Computed values

When RhMg2 (space group No. 12) is calculated with r²SCAN+rVV10, the average volume per atom is 17 Å³ per atom.
When ordered MgZr0.5Ti0.5 (space group No. 99) is calculated with r²SCAN, the average volume per atom is 21 Å³ per atom.
When ScTiSnN (space group P63mc) is calculated with MACE-MPA-0 (machine-learned potential), the average volume per atom is 16 Å³ per atom.
When Ba4SbICl4 (space group No. 8) ([010] axis strained uniaxially by +1.5%) is calculated with PBEsol, the average volume per atom is 37 Å³ per atom.
When La2Y2PSbBi2 (space group P2/m) is calculated with PBEsol, the average volume per atom is 30 Å³ per atom.
We ran r²SCAN on TaWGe2Si2 (space group No. 8) and found that its average volume per atom is 15 Å³ per atom.
We ran PBEsol on CdBeSeTe (space group No. 24) and found that its average volume per atom is 25 Å³ per atom.
We ran HSE06 on BiScK2Te4 (space group No. 10) and found that its average volume per atom is 35 Å³ per atom.
We ran MACE-MPA-0+D3(BJ) (machine-learned potential) on Zn2AgCuRb2Se4 (space group No. 12) ([100] axis strained uniaxially by -0.8%) and found that its average volume per atom is 26 Å³ per atom.
We ran rVV10 on Zr3SeS2H3Cl3 (space group No. 8) and found that its average volume per atom is 18 Å³ per atom.
We ran OFR2 on L21 SnCo2Sc (at 5 GPa) and found that its average volume per atom is 14 Å³ per atom. In experiments on SnCo2Sc (Fm-3m) at ambient pressure, the volume is 14.81 Å³/atom (diffraction).
We ran PBEsol on Ga3InPSbAs2 (space group No. 25) and found that its average volume per atom is 25 Å³ per atom.
When AgBaO2 (space group No. 123) is calculated with BEEF-vdW, the average volume per atom is 18 Å³ per atom.
When WCr2 (space group Fd-3m) is calculated with PBEsol, the average volume per atom is 13 Å³ per atom.
When CaZnGeS4 (space group I-4) is calculated with PET-OMat-S+D3(BJ) (machine-learned potential), the average volume per atom is 22 Å³ per atom.
When GaFe3 (space group No. 71) is calculated with HSE06, the average volume per atom is 13 Å³ per atom. Measurements on GaFe3 (Pm-3m) find a volume of 12.45 Å³/atom (diffraction).